DFT results

## monoclinic Y₂ScIn₃N₆ in Pm, no. 6
B3LYP results
remark: doubtful: it includes the strain energy of another functional's geometry
mixing enthalpy with respect to Cmcm YSc₂N₃ and Cmcm YIn₂N₃: 12.21 meV/atom

## (110) tetragonal ScAlN₂ surface in P4/mmm, no. 123, 8.6 Å slab
DFT-PBEsol results
electron affinity: 2.39 eV

## monoclinic Y₆ScAlN₈ in C2/m, no. 12, carbon atom occupying a nitrogen lattice site (C(N)) (site 3 of 4), 6.25% C doping
DFT-PBE results
net magnetic moment of the simulation cell (spin only): 1.018 μB
largest local magnetic moment (spin contribution): 0.545 μB

## Ti₂CSn MAX phase
LAK results
electronic DOS in a window of about ±0.4 eV centered on the Fermi energy: 0.421 states/eV per atom

## CdCl2-type nickel(II) iodide, isolated sheet, 4-layer stack
DFT (LDA) results
remark: not the ground state
largest local magnetic moment (spin contribution): 1.169 μB

## (100) tetragonal Y₃Au₂ surface in P4/mbm, no. 127, 4.0 Å slab
DFT-PBEsol results
electronic DOS in a window of about ±0.2 eV centered on the Fermi energy: 1.120 states/eV per atom

## RbWN2F in P4/mmm
DFT-PBEsol results
bulk modulus: 165 GPa

## monoclinic Al₃V₃N₈ in Pm, no. 6, neutral nitrogen monovacancy (v(N)) (site 5 of 8), 28 atoms per supercell, pure elements as reference
DFT (LDA) results
remark: doubtful: it includes the strain energy of another functional's geometry
E_form: 3.19 eV

## NiAs-type titanium arsenide, chromium atom occupying a titanium lattice site (Cr(Ti)), biaxial ε_∥ = -0.8% on (0001), doping level 1/18
DFT-PBEsol results
substitution energy E_sub: 1.79 eV

## SiGe in P3m1
PBE+rVV10L results
calculated band gap E_g: 0.57 eV
experiment: Si0.5Ge0.5 (alloy, amorphous): optical gap = 1.45 eV (film, hydrogenated a-Si,Ge:H, about 50 at.% Ge, glow discharge, Tauc plot)

## orthorhombic PbGe₃O₈ in Immm, no. 71
DFT-PBEsol results
calculated largest energy gap near the Fermi level: 0.411 eV
calculated ε(lowest unoccupied) − ε(highest occupied): 0.411 eV

## cubic Cs₄I₃Br in Im-3m, no. 229, neutral iodine on the bromine site (I(Br)), 32-atom supercell
DFT-HSE06 results
calculated largest energy gap near the Fermi level: 4.776 eV
calculated ε(lowest unoccupied) − ε(highest occupied): 4.776 eV

## monoclinic Y₂ScAlN₄ in P2/m, no. 10, neutral yttrium monovacancy (V(Y)) (site 1 of 2), 32-atom supercell
RPBE results
remark: doubtful: the moment doesn't fit the electron count, so bands are partly filled on this k-mesh
calculated largest energy gap near the Fermi level: 0.848 eV
calculated ε(lowest unoccupied) − ε(highest occupied): 0.000 eV

## rhombohedral TaNbMo₂O₁₁ in R3m, no. 160, isolated sheet, layer number N = 1
PBE+D3(BJ) results
remark: doubtful
electron affinity: 6.22 eV

## (110) B1 cesium fluoride surface, 6.3 Å slab
HSE06@PBE results
calculated band gap E_g: 5.90 eV
experiment: bulk CsF (Fm-3m): band gap = 9.9 eV

## orthorhombic AgInCuSn in Pmn2₁, no. 31
DFT-PBEsol results
E_form: 0.07 eV/atom

## cubic MgNi₂Ga in Fm-3m, no. 225
DFT (LDA) results
remark: doubtful: it includes the strain energy of another functional's geometry
E_form: -0.35 eV/atom

## trigonal Ge₂SbAlSe₅ in P3m1, no. 156, isolated sheet, layer number N = 1
DFT (LDA) results
remark: doubtful
E_vac − E_VBM: 5.74 eV

## W2MoSi6 in I4/mmm
optB88-vdW results
calculated band gap E_g: 0.00 eV

## M'-yttrium tantalate in P2/c, no. 13, neutral yttrium monovacancy (V(Y)), 24-atom supercell
DFT-PBE results
mean outward NN displacement Δr around the defect: 0.162 angstrom
largest displacement magnitude among host-lattice atoms: 0.291 angstrom

## (100) orthorhombic CoPdAs surface in Pnma, no. 62, 13.0 Å slab
DFT-PBEsol results
remark: doubtful: it includes the strain energy of another functional's geometry
surface energy γ: 1.68 J/m2

## GeSb2Te4 in R-3m, neutral Ge vacancy, 28-atom cell
DFT-PBE results
electronic DOS in a window of about ±0.4 eV centered on the Fermi energy: 0.456 states/eV per atom

## monoclinic ZrSnSSe₃ in Cm, no. 8, isolated sheet, layer number N = 1
DFT (LDA) results
remark: doubtful: it includes the strain energy of another functional's geometry
E_form: -0.83 eV/atom

## monoclinic W₂MoS₄Se₂ in Cm, no. 8, isolated sheet, layer number N = 1
HSE06@PBE results
E_vac − E_VBM: 5.69 eV

## monoclinic MoWSe₄ in C2/m, no. 12, isolated sheet, layer number N = 1
PBE+D3(BJ) results
E_form: -0.51 eV/atom

## (110) tetragonal CuSnP₂ surface in I-42d, no. 122, 3.9 Å slab
DFT (LDA) results
electronic DOS in a window of about ±0.2 eV centered on the Fermi energy: 0.620 states/eV per atom

## (001) NaCl-type gadolinium antimonide surface, 9.2 Å slab
DFT (LDA) results
remark: doubtful
electronic DOS in a window of about ±0.2 eV centered on the Fermi energy: 0.248 states/eV per atom
spin polarisation near the Fermi level: -25.96 %

## (100) monoclinic Zr₆CN₅ surface in C2/m, no. 12, 14.5 Å slab
DFT (LDA) results
electronic DOS in a window of about ±0.2 eV centered on the Fermi energy: 0.378 states/eV per atom

## Hg2SSe in P3m1, (11-20) surface, 6.4 Å film
DFT-PBEsol results
calculated minimum vertical band gap: 1.210 eV

## HfO2 in P42/nmc
HSEsol results
calculated minimum vertical band gap: 6.262 eV
experiment: HfO2 (phase not stated): smallest direct gap = 5.9 eV

## Ta2WVP4 in P3m1
DFT-PBEsol results
electronic DOS in a window of about ±0.4 eV centered on the Fermi energy: 0.315 states/eV per atom

## monoclinic Ga₁₀P₈SbAs in Pm, no. 6
GFN1-xTB (tight binding) results
longitudinal wave speed c_L in a polycrystal: 5.274 km s⁻¹
polycrystalline transverse sound velocity: 2.949 km s⁻¹
θ_D from elastic constants: 342.5 K